DFT results

## TiNb2Ru3 (P4/mmm), (110) slab, thickness t = 8.6 Å
r²SCAN results
specific surface energy: 2.38 J/m^2

## Ga6Se5S, sheet
HSE results
remark: doubtful
ionization potential: 6.32 eV

## Mg2Sn3GeO6 (Cm)
r²SCAN results
median energy of optical transitions: 5.426 eV

## KNaRu2O6 (C2/c), (001) surface, 6.8 Å film
GGA-PBEsol results
remark: not the ground state
ionization potential: 4.09 eV

## La8PtAu2 (C2/m)
GGA-PBEsol results
remark: without LO-TO splitting
maximum zone-center phonon frequency (no LO-TO splitting): 127 cm^-1

## YPd2Si (P6_3/mmc)
r2SCAN+D3(BJ)-ATM results
DOS near EF (about ±0.2 eV): 0.426 states/eV per atom

## Hf2TaSi2, (100) film, with a thickness of about 14 Å, orientation given in the ordered crystal's own axes
HSE results
work function Φ: 3.97 eV

## Sc3SnO (C2/m), Mn_Sn, substitution level 1/6
WC results
DOS near EF (about ±0.4 eV): 0.752 states/eV per atom
near-EF spin polarization: -6.40 %
cell spin magnetic moment: 0.544 μB
largest on-site spin moment: 2.560 μB

## Na4UO5 (I4/m), (001) slab, thickness t = 4.6 Å
HISS+SOC results
calculated Eg: 4.49 eV

## ordered ZnS0.5Te0.5 (Cm), V_Zn[0] (site 5 of 6), 36-atom supercell
HSE results
remark: doubtful
cell spin magnetic moment: 0.498 μB
largest on-site spin moment: 0.052 μB

## MgFe6Ge6 (P6/mmm)
HSE results
DOS near EF (about ±0.4 eV): 0.353 states/eV per atom
near-EF spin polarization: -30.16 %
largest on-site spin moment: 2.830 μB
experiment: ordered moment = 1.59 μB (for Fe, powder neutron diffraction)

## Cd4Hg3Te7 (C2), Zn_Cd (site 3 of 4), substitution level 1/8
GGA-PBEsol results
substitutional energy: 0.02 eV

## PtNi4 (I4/m), (110) surface, 4.0 Å film
GGA-PBEsol results
specific surface energy: 2.70 J/m^2

## Hf4CuGa (P4/mcc), V_Cu[0], 24-site supercell, all Δμ = 0 relative to the elemental phases
rev-vdW-DF2 results
remark: doubtful: it includes the strain energy of another functional's geometry
defect formation energy: 1.37 eV

## Ta5W4Zn, (101) film, approximately 13 Å thick, {510} in cubic notation
HSE results
DOS near EF (about ±0.2 eV): 0.489 states/eV per atom

## plutonium oxybromide (P4/nmm), (100) slab, thickness t = 10.1 Å
GGA-PBEsol results
specific surface energy: 0.77 J/m^2

## Sn4S3Se4Te (R3m), Te_Sn[0] (next to 3 S and 3 Se), 24-atom supercell
r²SCAN results
calculated max. energy gap near EF: 0.268 eV
calculated HOMO-LUMO gap: 0.268 eV

## Ni2CuIn2 (P3m1), (11-20) slab, thickness t = 4.2 Å
HSE results
calculated Eg: 0.00 eV

## ScCu6O8 (Fm-3m), neutral Cu interstitial, 60-atom cell, from the pure elements
PET-OMAD-S (machine-learned potential) results
defect formation energy: 2.02 eV

## HfTi3Ta4Si4 (Amm2)
GGA-PBEsol results
E_f: -0.59 eV atom⁻¹

## Y2CoPtC (P4/mmm), Ni_Co, substitution level 1/6
r²SCAN results
substitutional energy: -0.28 eV

## MoCo2Al (P4/mmm), (110) slab, thickness t = 9.5 Å
GGA-PBEsol results
specific surface energy: 2.92 J/m^2

## TiV2 (Fd-3m), W_Ti, substitution level 1/8
GGA-PBEsol results
substitutional energy: -0.67 eV

## Ag3Cu7 (Pmmm), (110) slab, thickness t = 6.1 Å
GGA-PBEsol results
remark: doubtful: the cells may differ in a second way, such as a distortion that only some of them made, so their differences needn't come from the stated change
specific surface energy: 1.48 J/m^2

## Ca4CuAg3Co2O4S4 (C222)
GGA-PBEsol results
E_f: -1.34 eV atom⁻¹

## Zr3TaWC5 (R3m), Hf_Zr (site 3 of 3), substitution level 1/12
GGA-PBEsol results
DOS near EF (about ±0.4 eV): 0.231 states/eV per atom

## Ti4CoBi2 (I4/mcm)
PBEsol+DMFT results
largest screened d-shell local moment in the paramagnetic phase: 0.209 μB
max. instantaneous d moment: 1.668 μB
quasiparticle mass enhancement: 1.285

## Ta2W3 (P4/mmm), Ti_W (site 3 of 4), substitution level 1/24
PET-OMAD-S (machine-learned potential) results
substitutional energy: -0.12 eV

## MoPt5Cu4 (P4/mmm), (110) slab, thickness t = 7.8 Å
r²SCAN results
average nearest-neighbour interatomic distance: 2.603 angstrom
slab thickness between the outermost nuclei: 5.843 angstrom
smallest interatomic separation: 2.580 angstrom

## Nb3S4 (P6_3/m), Ta_Nb, substitution level 1/12
MS1 results
DOS near EF (about ±0.4 eV): 0.415 states/eV per atom

## TaPd8 (I4/mmm), (100) slab, thickness t = 8.2 Å
v2-sregTM results
DOS near EF (about ±0.2 eV): 1.009 states/eV per atom

## Sc2Zr3C4 (C2/m), Nb_Zr (6-fold site), substitution level 1/9
DFT-LDA results
remark: doubtful: it includes the strain energy of another functional's geometry
substitutional energy: 0.03 eV